Calculated properties

HSE06 run on La4PS7 (P-4m2) finished: average volume per atom = 22.4 Å3/atom
PET-MAD-S 1.6 (machine-learned potential) run on K2CdSiTe4 (I-42m), +3% biaxial strain in the (110) plane finished: average volume per atom = 34.6 Å3/atom
r2SCAN+D3(BJ) run on trigonal Mo3TiS2Se4Te2 (P3m1, No. 156) finished: average volume per atom = 21.0 Å3/atom
PET-OMAD-S (machine-learned potential) run on tetragonal Hg2MgS2Se (I4mm, No. 107) finished: average volume per atom = 20.5 Å3/atom
HSE06+D3 run on triclinic C12H12Br2Cl2CuN2 (P-1, No. 2), -1.5% biaxial strain in the (001) plane finished: average volume per atom = 12.1 Å3/atom [experiment: unstrained C12H12Br2Cl2CuN2 (P-1): volume 12.40 Å³/atom (111 K, diffraction)]
r²SCAN run on orthorhombic Ni3CoSi8 (Cmmm, No. 65), +0.75% biaxial strain in the (010) plane finished: average volume per atom = 12.8 Å3/atom
MACE-MPA-0 (machine-learned potential) run on PbBi2O6 (P-31m) finished: average volume per atom = 16.7 Å3/atom
r²SCAN run on RbNaPb2Sb2 (P3m1) finished: average volume per atom = 36.7 Å3/atom
PBEsol run on trigonal Ba6SbP5 (P31m, No. 157) finished: average volume per atom = 34.0 Å3/atom
HSE06 run on monoclinic CdZn3Se4 (Cm, No. 8) finished: average volume per atom = 24.6 Å3/atom
r²SCAN run on orthorhombic Cd3SnSeTe3 (Amm2, No. 38) finished: average volume per atom = 32.9 Å3/atom
r2SCAN+rVV10 run on monoclinic CCl3F3Si (C2/m, No. 12) finished: average volume per atom = 20.1 Å3/atom [experiment: volume 21.24 Å³/atom (diffraction)]